CuTa2(P2O7)3 in P21/c, no. 14 was studied in r²SCAN+U, where its volume per atom equals 13.1 Å^3/atom.
CaAg4P2 in Cmmm, no. 65 was studied in r²SCAN, where its volume per atom equals 18.4 Å^3/atom.
CaLa2Ag6 in P6/mmm was studied in r²SCAN, where its volume per atom equals 24.4 Å^3/atom.
C15H16BrNO4 in P21 was studied in r²SCAN+rVV10, where its volume per atom equals 9.6 Å^3/atom.
SrScSn in P4/nmm was studied in r²SCAN, where its volume per atom equals 31.4 Å^3/atom.
Y2Fe2C3 in C2/m, no. 12 was studied in r²SCAN, where its volume per atom equals 12.4 Å^3/atom.
Within r²SCAN, PaU3S4 in R-3m is found to have a volume per atom of 21.4 Å^3/atom.
Within r²SCAN, NiPt6Zn in P4/mmm, no. 123 is found to have a volume per atom of 14.5 Å^3/atom.
Measurements on Na4MoO5 (P-1) find a volume of 12.72 Å³/atom (diffraction). Within r²SCAN, Na4MoO5 in I4, no. 79 is found to have a volume per atom of 12.4 Å^3/atom.
La2Pd3AgSi4 in P-4m2, no. 115 was studied in r²SCAN, where its volume per atom equals 18.7 Å^3/atom.
Within r²SCAN+rVV10, W2MoTe2Se4 in P3m1, no. 156 is found to have a volume per atom of 22.9 Å^3/atom.
Within r²SCAN, YAg5Ga7 in Imm2, no. 44 is found to have a volume per atom of 17.9 Å^3/atom.
Within r²SCAN+rVV10, Tl2SrCaCl6 in R3, no. 146 is found to have a volume per atom of 31.0 Å^3/atom.
In2GaVO6 in R3, no. 146 was studied in r²SCAN+U, where its volume per atom equals 11.2 Å^3/atom.
Ta3NbGe2C2 in P3m1, no. 156 was studied in r²SCAN, where its volume per atom equals 14.2 Å^3/atom.
Rb2TbYS4 in P2/m, no. 10 was studied in r²SCAN+rVV10, where its volume per atom equals 27.1 Å^3/atom.